First-principles data

Calculations on CsRb3K2As2 [P3m1, No. 156] (+1% uniaxial strain along [0001]) with hybrid DFT (HSE06) yield a calculated lowest direct band-gap energy E_dir of 0.646 eV. With DFT (LDA), we obtain for HfZrPtS6 [P3m1, No. 156] (+2.25% biaxial strain in the (0001) plane, other dimensions held) a calculated lowest direct band-gap energy E_dir of 1.102 eV. Calculations on stannite-type copper zinc tin sulphide (+1.5% uniaxial strain along [100]) with r2SCAN0 yield a calculated lowest direct band-gap energy E_dir of 1.984 eV. Calculations on yttrium selenide fluoride (YSeF) [P6_3/mmc, No. 194] with QSGW yield a calculated lowest direct band-gap energy E_dir of 3.513 eV. With vdW-DF-cx, we obtain for trihafnium tetranitride (Hf3N4) [C2/m, No. 12] (-0.75% biaxial strain in the (001) plane) a calculated lowest direct band-gap energy E_dir of 1.022 eV. Measurements on unstrained Hf3N4 (cubic Th3P4 type, I-43d) find a band gap of 1.8 eV (nearly direct; spectroscopy combined with theory, soft X-ray spectroscopy). With mBEEF, we obtain for YZnPO [R-3m] a calculated lowest direct band-gap energy E_dir of 2.002 eV. Calculations on In2GaAl2N5 [R3m, No. 160] (+2% uniaxial strain along [1-100]) with DD-r2SCANH yield a calculated lowest direct band-gap energy E_dir of 2.285 eV. With hybrid DFT (HSE06), we obtain for AgMn2InTe4 [I-42m, No. 121] (-0.75% biaxial strain in the (001) plane) a calculated lowest direct band-gap energy E_dir of 2.079 eV, a largest atomic spin magnetic moment of 4.602 Bohr magnetons, a strain energy of 0.440 meV/atom and an avg. in-plane stress (+ = tension) of -0.291 GPa. Calculations on Ga2SeS [P2/m, No. 10] with DFT (PBEsol) (remark: doubtful: it relaxed to a cell whose proportions differ from the given one's by over 8%) yield a calculated lowest direct band-gap energy E_dir of 1.731 eV. Calculations on Li2TlSb [Fm-3m] with hybrid DFT (HSE06) yield a calculated lowest direct band-gap energy E_dir of 0.360 eV. With HISS+SOC, we obtain for ZrOTe [P4/nmm] a calculated lowest direct band-gap energy E_dir of 1.631 eV. With GW (G0W0 from HSE06), we obtain for AgAlSe2 [P3m1] a calculated lowest direct band-gap energy E_dir of 2.345 eV. Experiment gives AgAlSe2 (I-42d) a band gap of 2.55 eV. With hybrid DFT (HSE06), we obtain for wurtzite magnesium selenide (+0.75% biaxial strain in the (11-20) plane) a calculated lowest direct band-gap energy E_dir of 3.632 eV. As measured, unstrained MgSe (zinc blende, F-43m) has a band gap of 4.05 eV (300 K). With DFT (r2SCAN), we obtain for Ga2AlNP2 [Imm2, No. 44] (-3% biaxial strain in the (001) plane, other dimensions held) a calculated lowest direct band-gap energy E_dir of 0.588 eV. Calculations on CuAl2Se3I [Cm] (at 8 GPa) with DFT (r2SCAN) yield a calculated lowest direct band-gap energy E_dir of 1.667 eV. Calculations on KLiCdSe2 [I-4m2] (on the lattice of KLiMgSe2) with DFT (LDA) yield a calculated lowest direct band-gap energy E_dir of 1.221 eV.